DFT results

1. monoclinic KNa₂TlBr₂Cl₂ [P2/m]: PBEsol+D3 volume per atom 27.9 A^3/atom
2. WMoSi4 [P4/mmm]: DFT-LDA volume per atom 13.1 A^3/atom
3. cubic aluminum nitride (AlN) [Fm3̄m], (111) biaxial strain, ε = -0.5%: PET-OMAD-S+D3(BJ) (machine-learned potential) volume per atom 8.0 A^3/atom; vs expt.: unstrained AlN (P63mc): volume = 10.43 Å³/atom (diffraction)
4. MgZn2WO6 [R3]: r2SCAN meta-GGA volume per atom 10.6 A^3/atom
5. monoclinic HfPtS₂Se₂ [C2/m]: optB88-vdW volume per atom 22.2 A^3/atom
6. rhombohedral Zn₂Mg₂SeTe₃ [R3m]: DFT (PBEsol) volume per atom 28.8 A^3/atom
7. MgCd4Se3Te2 [R3m]: HSE06 hybrid DFT volume per atom 31.0 A^3/atom
8. rhombohedral CaLaAsTe [R3m]: DFT-LDA volume per atom 29.1 A^3/atom
9. trigonal CdHgSSe [P3m1]: DFT-LDA volume per atom 26.2 A^3/atom
10. orthorhombic Cu₂CdGeS₂Se₂ [Fmm2], (001) biaxial strain, ε = -2.4%: DFT (PBEsol) volume per atom 20.6 A^3/atom
11. MgLa2VO6 [R-3]: DFT (PBEsol) volume per atom 11.7 A^3/atom
12. orthorhombic tin silicide (SnSi₂) [Imma], at 2 gigapascals: mBEEF volume per atom 23.5 A^3/atom